pyrochlore Sm2Sn2O7: calculated and measured properties

Bulk modulus: calculated: DFT-r2SCAN 185 GPa | lab: 194 GPa (polycrystal, ultrasonic resonance); 193.8 GPa (powder, ultrasonic resonance)
Formation energy: calculated: DFT-r2SCAN -2.825 eV/atom; DFT-HSE06 -2.641 eV/atom | lab: -3059 kJ/mol, or -2.882 eV/atom (formation enthalpy, drop solution calorimetry with the oxides' enthalpies)